Simulation summary

With PBE, we obtain for GaInN$_{3}$Sc (P3m1, trigonal) (ε_[1$\bar{1}$00] = +2.25%, uniaxial) a volume of 14.3 Å³ per atom.
Calculations on aluminum antimonide with MACE-MPA-0 (machine-learned potential) yield a shear modulus (Hill average) of 25.01 GPa, a Young's modulus (Hill average) of 64.93 GPa, an elastic constant C11 of 76.27 GPa, an elastic constant C12 of 42.35 GPa, an elastic constant C44 of 32.45 GPa and a Poisson's ratio (Hill average) of 0.298. Experiment gives it a shear modulus of 31.9 GPa, a Young's modulus of 79.4 GPa (zincblende, isotropic polycrystal average), a C11 of 87.69 GPa (single crystal, 298 K), a C12 of 43.4 GPa (cubic), a C44 of 41.55 GPa (sphalerite, 300 K, ultrasonic wave propagation) and a Poisson's ratio of 0.33 (zincblende).
With rev-vdW-DF2, we obtain for Sn4S3Se (Imm2) a volume of 24.8 Å³ per atom.
With PBE0@PBE, we obtain for InLiO$_{6}$Sn$_{2}$ (Pmm2, orthorhombic) a calculated band gap of 3.14 eV.
Calculations on alpha-germanium nitride (+4.5% (0001) biaxial strain, out-of-plane dimension fixed) with PBE0 yield a calculated band gap of 3.34 eV.
Calculations on demicheleite-(I) (bismuth sulfoiodide) (ε_[100] = -4.5%, uniaxial) with HSE06@PBE yield a calculated smallest direct gap of 2.482 eV. Measurements on unstrained BiSI (Pnma) find a smallest direct gap of 1.63 eV (room-temperature photoluminescence peak).
Calculations on InSn (Pm$\bar{3}$m, cubic) with PBE yield a density of states within about 0.2 eV of the Fermi level of 0.549 states/eV per atom and a mean Fermi velocity of 12.62 10⁵ m/s.
Calculations on CoFeNiPd (Pmmm, orthorhombic) (uniaxial [100] strain of -3%, laterally clamped) with PBEsol (remark: doubtful) yield an energy relative to the unstrained cell of 9.731 meV/atom.
Calculations on hexagonal gallium(II) sulfide (+3% (0001) biaxial strain, out-of-plane dimension fixed) with GW (G0W0 from PBE) yield a calculated band gap of 2.08 eV. Experiment gives unstrained GaS (P63/mmc) a band gap of 2.5 eV.
With SevenNet-0 (machine-learned potential), we obtain for In8P3As2Sb3 (Pm) (+3% biaxial strain in the (100) plane, other dimensions held) an energy relative to the unstrained cell of 14.78 meV/atom and a mean in-plane stress, positive in tension of 2.405 GPa.
With GW (G0W0 from PBEsol), we obtain for O$_{6}$Pb$_{2}$SnTi (Pmm2, orthorhombic) a calculated band gap of 3.29 eV.
With r2SCAN, we obtain for Ag$_{5}$Mn$_{2}$O$_{6}$ (P$\bar{3}$1m, trigonal) a net moment of 0.54 μB per atom.
Calculations on Mo$_{2}$SeTe$_{3}$ (P3m1, trigonal) with r²SCAN+rVV10 yield an energy of formation of -0.40 eV per atom.
With MEAM (force field), we obtain for hcp copper (biaxial ε$_{∥}$ = -1.6%, (0001) plane) a volume of 11.5 Å³ per atom. As measured, unstrained Cu (Fm-3m) has a volume of 11.81 Å³/atom (diffraction).
Calculations on GeSn (P6$_{3}$mc, hexagonal) (biaxial ε$_{∥}$ = -1.2%, (11$\bar{2}$0) plane) with PBE (remark: without LO-TO splitting) yield a top optical phonon of 231 cm⁻¹.
With r²SCAN+rVV10, we obtain for ReSe3TeW (Imm2) a net moment of 0.15 μB per atom.